Calculated properties

crystal, space group, system, method, remark, result, lab value
hexagonal Cs2Zn2AsSb, P-6m2, -, WC, -, theoretical band-gap energy 0.00 eV, -
Sn3PbGe4Si4, P1, -, LAK, doubtful: it includes the strain energy of another functional's geometry, E_form 0.17 eV/atom, -
cubic MgTiAuCu, F-43m, -, PBEsol, without LO-TO splitting, highest-frequency Γ mode without LO–TO splitting 286 cm^-1, -
ZrNiGe, P4/nmm, -, PBEsol, without LO-TO splitting, highest-frequency Γ mode without LO–TO splitting 274 cm^-1, -
tetragonal TaPO5, P4/nmm, -, PBEsol, -, static relative permittivity 12.7, -
monoclinic Ga2ScAsS3, Cm, -, AM05, -, theoretical Eg (direct) 0.952 eV, -
tetragonal Cu2InCoSe4, I-42m, -, PBEsol, -, theoretical band-gap energy 0.00 eV, -
tetragonal Rh2NiInB, P4/mmm, -, r2SCAN, -, lattice parameter along the a axis 4.109 Å; length of lattice vector c 3.887 Å; ρ 9.873 g cm⁻³; average distance from each atom to its closest neighbor 2.165 Å, -
cubic RbVCl6, F-43m, lattice parameters set to KVCl6 values, r2SCAN, -, theoretical band-gap energy 0.96 eV, -
hexagonal Mn3Ge, -, -2.25% axial strain along [0001] at fixed cross-section, r2SCAN, -, theoretical band-gap energy 0.00 eV, "unstrained Mn3Ge (phase not stated): band gap 0 eV (a metal, no gap)"
Ga4AlSbAs4, R3m, -, MACE-MPA-0 (machine-learned potential), -, bulk modulus 60 GPa, -
tetragonal CaPtGeSi2, I4mm, -, HSE06, -, bulk modulus 106 GPa, -
cubic WNi4Cu, F-43m, -, optB86b-vdW, -, average volume per atom 11.6 Å³/atom, -
cubic silver tetracyanoborate, P-43m, [001] axis strained uniaxially by -2%, LDA, -, average volume per atom 17.9 Å³/atom, -
rhombohedral Ca2LaTaSe6, R-3, -, PET-OMat-S (machine-learned potential), -, average volume per atom 29.2 Å³/atom, -
InAsS, P21/m, +2.4% uniaxial strain along [100], LDA, without LO-TO splitting, highest-frequency Γ mode without LO–TO splitting 287 cm^-1, -
Y2AgAuTe, P-6m2, at 6 GPa, HSE06, -, average volume per atom 24.6 Å³/atom, -
tetragonal Cu2InGaS4, I-42m, -, PBEsol, -, average volume per atom 19.5 Å³/atom, -
trigonal HgZn7S6Te2, P3m1, -, r2SCAN, -, E_form -0.73 eV/atom, -
cubic ordered PtGe0.5Si0.5, Fm-3m, lattice parameters set to Ru2GeSi values, MS2, -, DOS near EF (about ±0.2 eV) 0.294 states/eV per atom; mean magnitude of the group velocity on the Fermi surface 10.35 10⁵ m/s, -
trigonal In3NP2, P3m1, -, HSE06, -, average volume per atom 22.0 Å³/atom, -
monoclinic ZrPtSSe3, Pm, lattice parameters set to TiPtSSe3 values, HSE06+D3(BJ), -, theoretical Eg (direct) 0.773 eV, -
triclinic Mg3Hf2Zr4In3, P-1, -, LDA, doubtful: it includes the strain energy of another functional's geometry, E_form -0.17 eV/atom, -
trigonal ZrW2Mo2C5, P3m1, -, PBEsol, -, DOS near EF (about ±0.2 eV) 0.378 states/eV per atom; GH 202.2 GPa; Young's modulus (Voigt–Reuss–Hill average) 505.5 GPa; elastic stiffness c11 589.2 GPa; elastic stiffness c12 209.7 GPa; elastic stiffness c13 154.8 GPa, -
PdAuSn4, P4/mmm, -, r2SCAN, -, DOS near EF (about ±0.4 eV) 0.415 states/eV per atom, -
orthorhombic Cu2NiSiSe4, Fmm2, -, r2SCAN, doubtful: it includes the strain energy of another functional's geometry, E_form -0.33 eV/atom, -
orthorhombic CsAgCdSe2, Cmme, -, r2SCAN+D3(BJ)-ATM, doubtful: it includes the strain energy of another functional's geometry, E_form -0.84 eV/atom, -
corundum divanadium trioxide, R-3c, +2% (11-20) biaxial strain, r2SCAN, -, magnetic moment 0.80 Bohr magnetons per atom, -
orthorhombic TiRuGa, Imma, -, HSE06, -, theoretical band-gap energy 0.00 eV, -
tetragonal calcium ferrate(VI), I-4, lattice parameters set to CaRuO4 values, PBEsol+SOC, -, theoretical Eg (direct) 0.878 eV, -
SiC, C2/m, "-3.6% uniaxial strain along [100], other dimensions held", PET-OMat-S (machine-learned potential), without LO-TO splitting, highest-frequency Γ mode without LO–TO splitting 1022 cm^-1, "unstrained SiC (3-layer polytype, F-43m): highest zone-centre phonon 795 cm⁻¹ (Raman)"
InGaP2, P3m1, -1.5% uniaxial strain along [1-100], PET-OMAD-S (machine-learned potential), -, average volume per atom 22.6 Å³/atom, -